Simulation summary

orthorhombic U3Co2Si7 (uranium cobalt silicide) in #65 by PBEsol with Hubbard-I f levels → calculated Hubbard-I band gap, where it vanishes or is determined by a 4f level 0.0 eV
Cs2Na(BF4)F2 in Amm2 by TASK → calculated band gap 9.41 eV
Ti2Zn in P63/mmc by GGA-PBEsol → V/N 15.5 Å³/atom
tetragonal intermetallic CsSn in #137 by r2SCAN meta-GGA → V/N 49.4 Å³/atom [expt.: CsSn (I41/acd): volume 45.51 Å³/atom (295 K, diffraction)]
monoclinic InSb2Se4Br in #12 by r2SCAN+rVV10 → formation energy per atom -0.51 eV/atom
orthorhombic manganese(III) orthophosphate (MnPO4) in #63 by r2SCAN meta-GGA → ρ 3.85 g/cm^3, decomposition energy ΔEd (compound minus competing phases) 13 meV per atom, cohesive energy 5.27 eV/atom, density of states at the Fermi energy 0.02 per eV per atom [expt.: MnPO4 (purpurite, Pnma): density 3.4 g/cm³]
monoclinic Na7LiGe4O12 in #10 by r2SCAN meta-GGA → ρ 4.45 g/cm^3, cohesive energy 4.37 eV/atom
orthorhombic Li2FeO3 (lithium iron oxide) in #71 by r2SCAN+U → formation energy per atom -1.82 eV/atom